rhombohedral Ag$_3$AsO$_3$ (R3c); DFT-PBEsol; hole mass (harmonic mean over directions) 1.180 m_e
tetragonal SnZn$_2$SiAs$_4$ (I$\bar{4}$); DFT-PBEsol; hole mass (harmonic mean over directions) 0.084 m_e
tetragonal Al$_2$ScLaO$_6$ (P4/mmm), under 3 GPa; r2SCAN+rVV10; hole mass (harmonic mean over directions) 0.850 m_e
C8H6N2O2Se4 (P-1), -0.8% biaxial strain in the (100) plane; rVV10; hole mass (harmonic mean over directions) 0.412 m_e; energy relative to the unstrained cell 0.072 meV/atom; mean in-plane stress, positive in tension -0.073 GPa
monoclinic C$_{10}$Br$_8$N$_2$ (P2$_1$/c), under 3 GPa; optPBE-vdW (remark: doubtful); hole mass (harmonic mean over directions) 2.458 m_e
orthorhombic sulfur (C222$_1$); rev-vdW-DF2; hole mass (harmonic mean over directions) 1.022 m_e; shear modulus (Hill average) 7.56 GPa; Young's modulus (Hill average) 19.06 GPa; Poisson's ratio (Hill average) 0.260 [measured: S (Fddd): Young's modulus = 19.4 GPa; S (amorphous, glassy): Poisson's ratio = 0.379 (273 K); S (orthorhombic, Fddd): shear modulus = 5.3 GPa (single crystal, 298 K, isotropic aggregate value)]
zinc-blende CdTe (F-43m); DFT-r2SCAN; hole mass (harmonic mean over directions) 0.206 m_e; shear modulus (Hill average) 14.15 GPa; Young's modulus (Hill average) 38.05 GPa; elastic constant C11 51.89 GPa; elastic constant C12 35.06 GPa [measured: hole mass = 0.72 mₑ (of the heavy hole), shear modulus = 14.2 GPa, Young's modulus = 37 GPa (zincblende), C11 = 53.8 GPa (zinc blende, 298 K), C12 = 37.4 GPa (293 K)]
Zn2STe (I-42d); DFT-PBEsol; hole mass (harmonic mean over directions) 0.291 m_e
orthorhombic ruthenium tetraphosphide (C222$_1$); r2SCAN+rVV10; hole mass (harmonic mean over directions) 0.378 m_e
orthorhombic Zn$_3$SeTe$_2$ (C222), (001) plane strained biaxially by +0.75%; GLLB-SC; hole mass (harmonic mean over directions) 0.283 m_e
La2TaNbO8 (C2); DFT (LDA) (remark: doubtful); hole mass (harmonic mean over directions) 1.928 m_e
monoclinic HfPbRb$_2$Se$_4$ (P2/m); DFT-r2SCAN; hole mass (harmonic mean over directions) 0.388 m_e; shear modulus (Hill average) 23.00 GPa; Young's modulus (Hill average) 57.42 GPa; Poisson's ratio (Hill average) 0.248; longitudinal speed of sound in a polycrystal 3.400 km/s
tetragonal tristrontium aluminate (I4/mmm), (100) plane strained biaxially by +1.2%; DFT-PBEsol; hole mass (harmonic mean over directions) 1.061 m_e; energy relative to the unstrained cell 1.960 meV/atom; mean in-plane stress, positive in tension 2.058 GPa
tetragonal AlNa$_2$H$_5$ (P4/mmm); r2SCAN+SOC; hole mass (harmonic mean over directions) 0.947 m_e
tetragonal HfCs$_2$Br$_5$I (I4mm), (110) plane strained biaxially by +2%; LAK; hole mass (harmonic mean over directions) 1.102 m_e
C12H30I4N2 (C2/m); HLE17 (remark: doubtful); hole mass (harmonic mean over directions) 3.659 m_e